DFT results

At the WC level, SrF2 [P-62m] shows a calculated energy gap of 6.78 eV.
At the HSE12 level, Au4CaP2 [R-3m, rhombohedral] shows a calculated energy gap of 0.00 eV.
When Hf3N4 (I-43d) is measured, the band gap is 1.8 eV (at an unstated temperature, by x-ray absorption and emission). According to hybrid DFT (HSE06), cubic Hf3N4 [I-43d] has a calculated energy gap of 1.96 eV.
At the hybrid DFT (HSE06) level, ordered Cd0.75Hg0.25S0.25Te0.75 [Pm, monoclinic] (at 3 GPa) shows a calculated energy gap of 1.04 eV.
At the HSEsol+SOC level, AgAuInPd [Pmmm, orthorhombic] (on the lattice of PdAuCuIn) shows a calculated energy gap of 0.00 eV.
According to r2SCAN+D3(BJ), S4TaW2 [C2/m, monoclinic] (on the lattice of VW2S4) has a calculated energy gap of 0.00 eV.
According to DD-RSH-CAM, CdHgZn3Te5 [Imm2] has a calculated energy gap of 1.69 eV.
At the HSE06+D3(BJ) level, tetraarsenic triselenide (As4Se3) [R-3m, rhombohedral] (at 1.5 GPa) shows a calculated energy gap of 0.00 eV.
According to hybrid DFT (HSE06), TiAl3-type Pt3V (+1% biaxial strain in the (100) plane) has a calculated energy gap of 0.00 eV.
Experiment gives unstrained RuB2 (orthorhombic layered, puckered boron honeycomb, Pmmn) a band gap of 0 eV (metallic, no gap). At the HISS level, RuB2 [Pmmn] (+1.5% shear strain between [001] and [100]) shows a calculated energy gap of 0.00 eV.
At the LDA (VWN) level, ordered BeHgS0.5Te1.5 [Pmm2, orthorhombic] (remark: doubtful: the gap is so narrow that the bands may be crossed or inverted) shows a calculated energy gap of 0.09 eV.
According to evGW0@r2SCAN, ordered BaTeSe0.5S0.5 [P1, triclinic] (+1.2% biaxial strain in the (001) plane) has a calculated energy gap of 2.08 eV.
According to DD-r2SCANH, Ca4Po3S [Pm-3m, cubic] has a calculated energy gap of 2.84 eV.
At the DFT (r2SCAN) level, ε-titanium(II) oxide (+4.5% biaxial strain in the (0001) plane) shows a calculated energy gap of 0.00 eV.
At the WC level, ordered Hf0.5Zr0.5Cu [P4mm, tetragonal] shows a calculated energy gap of 0.00 eV.
According to SCAN, Rb2HfBr4I2 [C2/m] has a calculated energy gap of 3.13 eV.